Simulation summary

tetragonal Ta2CoB2 (P4/mbm)
functional: DFT-r2SCAN
remark: the magnetic order is undecided
largest atomic moment: 1.63 μB
magnetisation: 0.00 T
size of the spin polarisation at Fermi level: 0.00 %
lead of parallel spins over the best other order: -1 meV per magnetic atom

rhombohedral Ba3Fe2O6 (R-3)
functional: r2SCAN+U
largest atomic moment: 3.67 μB
magnetisation: 0.00 T
lead of parallel spins over the best other order: -172 meV per magnetic atom

trigonal diiron silicide (P-3m1)
functional: DFT-r2SCAN
largest atomic moment: 2.83 μB
magnetisation: 0.00 T
size of the spin polarisation at Fermi level: 0.00 %
lead of parallel spins over the best other order: -27 meV per magnetic atom

monoclinic Sr2DyRuO6 (C2/m)
functional: r2SCAN+rVV10
remark: 4f moments left out
largest atomic moment: 1.59 μB
magnetisation: 0.00 T
lead of parallel spins over the best other order: -42 meV per magnetic atom
lab value: Sr2DyRuO6 (monoclinic B-site ordered double perovskite, P21/c): ordered moment 4.92 μB (for Dy, 3.5 K, neutron powder diffraction)